Computed values

GGA-PBE gives Sr2TiRuO6 in P4/mbm (+2% biaxial strain in the (001) plane) a density of electronic states g(E) within roughly 0.4 eV on either side of the Fermi level of 0.268 states/eV per atom, a spin polarization near the Fermi level of -41.74 %, a max. atomic spin moment ms of 1.374 μB, a strain energy per atom of 8.477 meV/atom and a mean biaxial stress (tension positive) of 5.647 GPa.
r2SCAN meta-GGA predicts that Ba₂TiVS₆ in #164 (-2% biaxial strain in the (0001) plane) (remark: doubtful) has a density of electronic states g(E) within roughly 0.2 eV on either side of the Fermi level of 0.248 states/eV per atom and a spin polarization near the Fermi level of 47.52 %.
GGA-PBE gives Fe₈Co₅Ni₃ in #10 (-0.8% biaxial strain in the (001) plane) a magnetization M of 2.03 μ_B/atom.
GGA-PBEsol predicts that LaScO₃ in #156 (on the lattice of LaLuO3) has an εs of 26.7. Experiment gives unstrained LaScO3 (Pnma) a static permittivity of 30 (298 K).
PBE+D3 predicts that AlBAs₂ in #156 has a calculated minimum vertical band gap of 0.249 eV.
PBEsol+D3 gives LaAgO₂ in #187 (-1.5% biaxial strain in the (0001) plane) a DOS at the Fermi level of 0.061 states/eV per atom.
GGA-PBE predicts that B2 NiAl in #221 (-2% uniaxial strain along [111]) has an average volume per atom of 11.9 Å^3/atom. When unstrained NiAl (Pm-3m) is measured, the volume is 11.96 Å³/atom (diffraction).
PBE0 gives ordered GaP₀.₂₅As₀.₇₅ in #160 (+1% biaxial strain in the (0001) plane) a calculated VBM–CBM gap of 1.70 eV. In the lab, GaP0.25As0.75 (alloy, F-43m) shows a band gap of 1.72 eV (film, photoluminescence).
GW (G0W0@PBE) gives vacancy-ordered double perovskite Rb₂SnBr₆ (+1% biaxial strain in the (110) plane) a calculated minimum vertical band gap of 3.321 eV.
GGA-PBE gives Ga₇P₅As₂ in #160 an average volume per atom of 21.6 Å^3/atom.
GGA-PBEsol predicts that MgCdZn₈O₁₀ in #156 (+1% uniaxial strain along [1-100]) has an average volume per atom of 12.3 Å^3/atom.
GGA-PBE predicts that Ca₂MgPdHg in #44 has an average volume per atom of 25.6 Å^3/atom.